Calculated properties

Crystal & Space group & Case & measured & Functional & Remark & Result \\
\hline
O$_4$TaTi & P2$_1$/c & temperature: 300 & - & Boltzmann equation in r2SCAN+U & without scattering by spins & directionally averaged κ$_L$ at room temperature (BTE, r2SCAN+U) 10.90 W/mK; lattice thermal conductivity along the least conductive direction at room temperature (BTE, r2SCAN+U) 8.12 W/mK; lattice thermal conductivity anisotropy κ$_{max}$/κ$_{min}$ at room temperature (r2SCAN+U, BTE) 1.71 \\
CaO$_5$V$_2$ & Pmmn & temperature: 300 & - & Boltzmann equation in r2SCAN+U & without scattering by spins & directionally averaged κ$_L$ at room temperature (BTE, r2SCAN+U) 6.35 W/mK; lattice thermal conductivity along the least conductive direction at room temperature (r2SCAN+U) 4.26 W/mK; lattice thermal conductivity anisotropy κ$_{max}$/κ$_{min}$ at room temperature (r2SCAN+U) 1.9 \\
MgNiO$_2$ & R$\bar{3}$m & temperature: 300, grain: 20 & - & Boltzmann equation in r2SCAN+U & without scattering by spins & directionally averaged κ$_L$ at room temperature (BTE, r2SCAN+U) 25.79 W/mK; lattice thermal conductivity along the least conductive direction at room temperature (BTE, r2SCAN+U) 22.66 W/mK; lattice thermal conductivity anisotropy κ$_{max}$/κ$_{min}$ at room temperature (r2SCAN+U, BTE) 1.21; average κ$_{lat}$ (r2SCAN+U, 300 K, grain size 20 nm) 9.7 W/mK \\
PtTiO4 & Cmmm & temperature: 300 & - & Boltzmann equation in r2SCAN+U & - & directionally averaged κ$_L$ at room temperature (BTE, r2SCAN+U) 29.85 W/mK; lattice thermal conductivity along the least conductive direction at room temperature (BTE, r2SCAN+U) 19.07 W/mK; lattice thermal conductivity anisotropy κ$_{max}$/κ$_{min}$ at room temperature (r2SCAN+U, BTE) 2.62; mean relative phonon linewidth at room temperature (BTE, r2SCAN+U) 1.77 %; wave-like tunneling fraction of the lattice thermal conductivity at room temperature from the Boltzmann transport equation with r2SCAN+U 1.25 % \\
lithium chromite & Fd$\bar{3}$m & temperature: 300, grain: 20 & - & Boltzmann equation in r2SCAN+U & without scattering by spins & directionally averaged κ$_L$ at room temperature (BTE, r2SCAN+U) 13.40 W/mK; lattice thermal conductivity along the least conductive direction at room temperature (BTE, r2SCAN+U) 13.40 W/mK; lattice thermal conductivity anisotropy κ$_{max}$/κ$_{min}$ at room temperature (r2SCAN+U, BTE) 1.00; average κ$_{lat}$ (r2SCAN+U, 300 K, grain size 20 nm) 4.6 W/mK \\
Mo$_2$NaO$_4$Rb & R$\bar{3}$m & temperature: 300 & - & Boltzmann equation in r2SCAN+U & without scattering by spins & directionally averaged κ$_L$ at room temperature (BTE, r2SCAN+U) 13.64 W/mK; lattice thermal conductivity along the least conductive direction at room temperature (r2SCAN+U) 4.78 W/mK; lattice thermal conductivity anisotropy κ$_{max}$/κ$_{min}$ at room temperature (r2SCAN+U) 3.8 \\
potassium cuprate(III) & Cmcm & temperature: 300 & - & Boltzmann equation in r2SCAN+U & - & directionally averaged κ$_L$ at room temperature (BTE, r2SCAN+U) 6.27 W/mK; lattice thermal conductivity along the least conductive direction at room temperature (r2SCAN+U) 2.07 W/mK; lattice thermal conductivity anisotropy κ$_{max}$/κ$_{min}$ at room temperature (r2SCAN+U) 6.4; r2SCAN+U average phonon linewidth-to-frequency ratio at room temperature 2.5 %; wave-like tunneling fraction of the lattice thermal conductivity at room temperature from the Boltzmann transport equation with r2SCAN+U 4.08 % \\
MgO$_6$Rh$_2$Ti & R3 & temperature: 300 & - & Boltzmann equation in r2SCAN+U & - & directionally averaged κ$_L$ at room temperature (BTE, r2SCAN+U) 19.59 W/mK; lattice thermal conductivity along the least conductive direction at room temperature (BTE, r2SCAN+U) 18.31 W/mK; lattice thermal conductivity anisotropy κ$_{max}$/κ$_{min}$ at room temperature (r2SCAN+U, BTE) 1.21; mean relative phonon linewidth at room temperature (BTE, r2SCAN+U) 1.00 %; wave-like tunneling fraction of the lattice thermal conductivity at room temperature from the Boltzmann transport equation with r2SCAN+U 1.12 % \\
AlBaLiO$_{12}$Si$_3$V$_2$ & P2$_1$ & temperature: 300 & - & Boltzmann equation in r2SCAN+U & without scattering by spins & directionally averaged κ$_L$ at room temperature (BTE, r2SCAN+U) 3.16 W/mK; lattice thermal conductivity along the least conductive direction at room temperature (r2SCAN+U) 0.85 W/mK; lattice thermal conductivity anisotropy κ$_{max}$/κ$_{min}$ at room temperature (r2SCAN+U) 5.2 \\
Nb$_2$O$_9$V$_4$ & P$\bar{3}$c1 & temperature: 300, grain: 50 & - & Boltzmann equation in r2SCAN+U & without scattering by spins & directionally averaged κ$_L$ at room temperature (BTE, r2SCAN+U) 8.73 W/mK; lattice thermal conductivity along the least conductive direction at room temperature (BTE, r2SCAN+U) 8.25 W/mK; lattice thermal conductivity anisotropy κ$_{max}$/κ$_{min}$ at room temperature (r2SCAN+U, BTE) 1.09; average κ$_{lat}$ (r2SCAN+U, 300 K, grain size 50 nm) 4.2 W/mK \\
F$_2$Ni$_2$O$_3$Te & Pnma & temperature: 300 & - & Boltzmann equation in r2SCAN+U & without scattering by spins & directionally averaged κ$_L$ at room temperature (BTE, r2SCAN+U) 5.57 W/mK; lattice thermal conductivity along the least conductive direction at room temperature (BTE, r2SCAN+U) 4.69 W/mK; lattice thermal conductivity anisotropy κ$_{max}$/κ$_{min}$ at room temperature (r2SCAN+U, BTE) 1.52 \\
Ba3WO6 & C2/c & temperature: 300 & - & Boltzmann equation in r2SCAN+U & - & directionally averaged κ$_L$ at room temperature (BTE, r2SCAN+U) 0.77 W/mK; lattice thermal conductivity along the least conductive direction at room temperature (BTE, r2SCAN+U) 0.73 W/mK; lattice thermal conductivity anisotropy κ$_{max}$/κ$_{min}$ at room temperature (r2SCAN+U, BTE) 1.17; r2SCAN+U average phonon linewidth-to-frequency ratio at room temperature 6.4 %; relative coherence contribution to the lattice thermal conductivity at room temperature (r2SCAN+U) 59 % \\
O$_6$RhSbTi & P4$_2$nm & temperature: 300 & - & Boltzmann equation in r2SCAN+U & - & directionally averaged κ$_L$ at room temperature (BTE, r2SCAN+U) 22.43 W/mK; lattice thermal conductivity along the least conductive direction at room temperature (BTE, r2SCAN+U) 21.52 W/mK; lattice thermal conductivity anisotropy κ$_{max}$/κ$_{min}$ at room temperature (r2SCAN+U, BTE) 1.13; mean relative phonon linewidth at room temperature (BTE, r2SCAN+U) 0.92 %; wave-like tunneling fraction of the lattice thermal conductivity at room temperature from the Boltzmann transport equation with r2SCAN+U 1.85 % \\
Fe2GeO5 & Imm2 & temperature: 300 & - & Boltzmann equation in r2SCAN+U & without scattering by spins & directionally averaged κ$_L$ at room temperature (BTE, r2SCAN+U) 17.35 W/mK; lattice thermal conductivity along the least conductive direction at room temperature (r2SCAN+U) 10.55 W/mK; lattice thermal conductivity anisotropy κ$_{max}$/κ$_{min}$ at room temperature (r2SCAN+U) 2.9 \\
CdFe$_4$MnO$_8$ & F$\bar{4}$3m & temperature: 300, grain: 50 & - & Boltzmann equation in r2SCAN+U & without scattering by spins & directionally averaged κ$_L$ at room temperature (BTE, r2SCAN+U) 10.20 W/mK; lattice thermal conductivity along the least conductive direction at room temperature (BTE, r2SCAN+U) 10.20 W/mK; lattice thermal conductivity anisotropy κ$_{max}$/κ$_{min}$ at room temperature (r2SCAN+U, BTE) 1.00; average κ$_{lat}$ (r2SCAN+U, 300 K, grain size 50 nm) 4.1 W/mK \\
Hg$_2$Ni$_3$O$_8$ & C2/m & temperature: 300 & - & Boltzmann equation in r2SCAN+U+rVV10 & - & directionally averaged κ$_L$ at room temperature (BTE, r2SCAN+U) 6.95 W/mK; lattice thermal conductivity along the least conductive direction at room temperature (BTE, r2SCAN+U) 5.56 W/mK; lattice thermal conductivity anisotropy κ$_{max}$/κ$_{min}$ at room temperature (r2SCAN+U, BTE) 1.67; mean relative phonon linewidth at room temperature (BTE, r2SCAN+U) 1.12 %; wave-like tunneling fraction of the lattice thermal conductivity at room temperature from the Boltzmann transport equation with r2SCAN+U 3.62 % \\
divanadium pentoxide & P4/n & temperature: 300 & V2O5 (Pmmn): thermal conductivity 4.4 W/(m K) (298 K) & Boltzmann equation in r2SCAN+U+rVV10 & - & directionally averaged κ$_L$ at room temperature (BTE, r2SCAN+U) 4.91 W/mK; smallest principal value of the r2SCAN+U+vdW lattice thermal conductivity tensor at room temperature 2.25 W/mK; lattice thermal conductivity anisotropy κ$_{max}$/κ$_{min}$ at room temperature (r2SCAN+U, BTE) 2.77; mean phonon linewidth normalized by frequency (Γ/ω) at room temperature in r2SCAN+U with dispersion corrections 2.8 %; wave-like tunneling fraction of the lattice thermal conductivity at room temperature from the Boltzmann transport equation with r2SCAN+U 10.72 % \\
AuCuO$_2$ & P2$_1$/c & temperature: 300 & - & Boltzmann equation in r2SCAN+U & - & directionally averaged κ$_L$ at room temperature (BTE, r2SCAN+U) 11.59 W/mK; lattice thermal conductivity along the least conductive direction at room temperature (BTE, r2SCAN+U) 9.38 W/mK; lattice thermal conductivity anisotropy κ$_{max}$/κ$_{min}$ at room temperature (r2SCAN+U, BTE) 1.61; mean relative phonon linewidth at room temperature (BTE, r2SCAN+U) 0.97 %; wave-like tunneling fraction of the lattice thermal conductivity at room temperature from the Boltzmann transport equation with r2SCAN+U 1.32 % \\
AlKO$_8$V$_3$ & Cm & temperature: 300 & - & Boltzmann equation in r2SCAN+U & without scattering by spins & directionally averaged κ$_L$ at room temperature (BTE, r2SCAN+U) 5.99 W/mK; lattice thermal conductivity along the least conductive direction at room temperature (r2SCAN+U) 3.86 W/mK; lattice thermal conductivity anisotropy κ$_{max}$/κ$_{min}$ at room temperature (r2SCAN+U) 2.5 \\
Co$_2$KNi$_4$O$_{12}$Rb & C2/m & temperature: 300 & - & Boltzmann equation in r2SCAN+U & - & directionally averaged κ$_L$ at room temperature (BTE, r2SCAN+U) 37.54 W/mK; lattice thermal conductivity along the least conductive direction at room temperature (r2SCAN+U) 1.51 W/mK; lattice thermal conductivity anisotropy κ$_{max}$/κ$_{min}$ at room temperature (r2SCAN+U) 39.4; r2SCAN+U average phonon linewidth-to-frequency ratio at room temperature 0.6 %; wave-like tunneling fraction of the lattice thermal conductivity at room temperature from the Boltzmann transport equation with r2SCAN+U 1.57 % \\
delafossite CuInO2 & R-3m & temperature: 300, grain: 50 & - & Boltzmann equation in r2SCAN+U & - & directionally averaged κ$_L$ at room temperature (BTE, r2SCAN+U) 30.43 W/mK; lattice thermal conductivity along the least conductive direction at room temperature (BTE, r2SCAN+U) 26.51 W/mK; lattice thermal conductivity anisotropy κ$_{max}$/κ$_{min}$ at room temperature (r2SCAN+U, BTE) 1.44; mean relative phonon linewidth at room temperature (BTE, r2SCAN+U) 1.10 %; wave-like tunneling fraction of the lattice thermal conductivity at room temperature from the Boltzmann transport equation with r2SCAN+U 0.35 %; average κ$_{lat}$ (r2SCAN+U, 300 K, grain size 50 nm) 10.6 W/mK \\
inverse spinel nickel gallium oxide & Imma & temperature: 300 & NiGa2O4 (alloy, Fd-3m): thermal conductivity 4 W/(m K) (film, 40 nm, 295 K, time-domain thermoreflectance) & Boltzmann equation in r2SCAN+U & without scattering by spins & directionally averaged κ$_L$ at room temperature (BTE, r2SCAN+U) 36.49 W/mK; lattice thermal conductivity along the least conductive direction at room temperature (r2SCAN+U) 36.2 W/mK; lattice thermal conductivity anisotropy κ$_{max}$/κ$_{min}$ at room temperature (r2SCAN+U, BTE) 1.01 \\
O$_6$Pt$_2$Ti & P4$_2$/mnm & temperature: 300 & - & Boltzmann equation in r2SCAN+U & - & directionally averaged κ$_L$ at room temperature (BTE, r2SCAN+U) 29.84 W/mK; lattice thermal conductivity along the least conductive direction at room temperature (BTE, r2SCAN+U) 26.64 W/mK; lattice thermal conductivity anisotropy κ$_{max}$/κ$_{min}$ at room temperature (r2SCAN+U, BTE) 1.36; mean relative phonon linewidth at room temperature (BTE, r2SCAN+U) 0.78 %; wave-like tunneling fraction of the lattice thermal conductivity at room temperature from the Boltzmann transport equation with r2SCAN+U 1.18 % \\
CsCuO & I4/mmm & temperature: 300 & - & Boltzmann equation in r2SCAN+U & - & directionally averaged κ$_L$ at room temperature (BTE, r2SCAN+U) 1.21 W/mK; lattice thermal conductivity along the least conductive direction at room temperature (BTE, r2SCAN+U) 1.16 W/mK; lattice thermal conductivity anisotropy κ$_{max}$/κ$_{min}$ at room temperature (r2SCAN+U, BTE) 1.14; r2SCAN+U average phonon linewidth-to-frequency ratio at room temperature 4.4 %; relative coherence contribution to the lattice thermal conductivity at room temperature (r2SCAN+U) 12 % \\
CuLiO$_2$ & C2/m & temperature: 300 & - & Boltzmann equation in r2SCAN+U & - & directionally averaged κ$_L$ at room temperature (BTE, r2SCAN+U) 15.54 W/mK; lattice thermal conductivity along the least conductive direction at room temperature (r2SCAN+U) 5.81 W/mK; lattice thermal conductivity anisotropy κ$_{max}$/κ$_{min}$ at room temperature (r2SCAN+U) 5.7; r2SCAN+U average phonon linewidth-to-frequency ratio at room temperature 3.6 %; wave-like tunneling fraction of the lattice thermal conductivity at room temperature from the Boltzmann transport equation with r2SCAN+U 2.02 % \\
CuORb & I4/mmm & temperature: 300 & - & Boltzmann equation in r2SCAN+U & - & directionally averaged κ$_L$ at room temperature (BTE, r2SCAN+U) 1.98 W/mK; lattice thermal conductivity along the least conductive direction at room temperature (BTE, r2SCAN+U) 1.94 W/mK; lattice thermal conductivity anisotropy κ$_{max}$/κ$_{min}$ at room temperature (r2SCAN+U, BTE) 1.06; r2SCAN+U average phonon linewidth-to-frequency ratio at room temperature 3.7 %; relative coherence contribution to the lattice thermal conductivity at room temperature (r2SCAN+U) 9 % \\
iron metagermanate & P$\bar{1}$ & temperature: 300 & - & Boltzmann equation in r2SCAN+U & without scattering by spins & directionally averaged κ$_L$ at room temperature (BTE, r2SCAN+U) 10.70 W/mK; lattice thermal conductivity along the least conductive direction at room temperature (r2SCAN+U) 5.80 W/mK; lattice thermal conductivity anisotropy κ$_{max}$/κ$_{min}$ at room temperature (r2SCAN+U) 2.7 \\
MnO$_4$Ti & Cmmm & temperature: 300 & - & Boltzmann equation in r2SCAN+U & without scattering by spins & directionally averaged κ$_L$ at room temperature (BTE, r2SCAN+U) 24.14 W/mK; lattice thermal conductivity along the least conductive direction at room temperature (BTE, r2SCAN+U) 18.04 W/mK; lattice thermal conductivity anisotropy κ$_{max}$/κ$_{min}$ at room temperature (r2SCAN+U, BTE) 1.88 \\
MnAl2O4 spinel & Fd-3m & temperature: 300 & - & Boltzmann equation in r2SCAN+U & without scattering by spins & directionally averaged κ$_L$ at room temperature (BTE, r2SCAN+U) 18.80 W/mK; lattice thermal conductivity along the least conductive direction at room temperature (r2SCAN+U) 18.8 W/mK; lattice thermal conductivity anisotropy κ$_{max}$/κ$_{min}$ at room temperature (r2SCAN+U, BTE) 1.00 \\
chromium orthophosphate & Cmmm & temperature: 300, grain: 20 & - & Boltzmann equation in r2SCAN+U & without scattering by spins & directionally averaged κ$_L$ at room temperature (BTE, r2SCAN+U) 50.40 W/mK; lattice thermal conductivity along the least conductive direction at room temperature (BTE, r2SCAN+U) 28.99 W/mK; lattice thermal conductivity anisotropy κ$_{max}$/κ$_{min}$ at room temperature (r2SCAN+U, BTE) 2.12; average κ$_{lat}$ (r2SCAN+U, 300 K, grain size 20 nm) 15.6 W/mK \\
AsCuO$_4$Zn & P3$_1$ & temperature: 300 & - & Boltzmann equation in r2SCAN+U & - & directionally averaged κ$_L$ at room temperature (BTE, r2SCAN+U) 0.80 W/mK; lattice thermal conductivity along the least conductive direction at room temperature (BTE, r2SCAN+U) 0.59 W/mK; lattice thermal conductivity anisotropy κ$_{max}$/κ$_{min}$ at room temperature (r2SCAN+U, BTE) 1.56; r2SCAN+U average phonon linewidth-to-frequency ratio at room temperature 6.6 %; relative coherence contribution to the lattice thermal conductivity at room temperature (r2SCAN+U) 49 % \\
PbCu6O8 & Fm-3m & temperature: 300, grain: 50 & - & Boltzmann equation in r2SCAN+U & without scattering by spins & directionally averaged κ$_L$ at room temperature (BTE, r2SCAN+U) 15.47 W/mK; lattice thermal conductivity along the least conductive direction at room temperature (BTE, r2SCAN+U) 15.47 W/mK; lattice thermal conductivity anisotropy κ$_{max}$/κ$_{min}$ at room temperature (r2SCAN+U, BTE) 1.00; average κ$_{lat}$ (r2SCAN+U, 300 K, grain size 50 nm) 5.8 W/mK \\